Mg2HgZnS4 (space group R3m) by MACE-MPA-0 (machine-learned potential) -> E_f -0.93 eV/atom
Cs2CaMgAg2S4 (space group C222) by SevenNet-0+D3(BJ) (machine-learned potential) -> volume 28.2 Å^3/atom
2Ha-tantalum(IV) selenide, uniaxial [11-20] strain of -3%, laterally clamped by rVV10 -> density of states within about 0.2 eV of the Fermi energy 0.848 states/eV per atom, strain energy Es 9.954 meV atom⁻¹, uniaxial stress (tension positive) -4.819 GPa
MnP-type zirconium monotelluride (space group Pnma), external pressure of 2 GPa by r2SCAN -> volume 24.3 Å^3/atom; vs measured: ZrTe (Pnma) at ambient pressure: volume 24.20 Å³/atom (293 K, diffraction)
RbAg2TlSe2 (space group Pmma) by r2SCAN -> calculated band gap Eg 0.61 eV
MgCoAgIn (space group P-42m) by MACE-MPA-0 (machine-learned potential) -> compression modulus 84 GPa
AgHoO2 (space group R-3m) by r²SCAN-L (remark: not the ground state) -> magnetic moment 1.00 μB/atom
CoRhCl6 (space group R-3), external pressure of 12 GPa by LDA (remark: doubtful: the gap is so narrow that the bands may be crossed or inverted) -> calculated band gap Eg 0.05 eV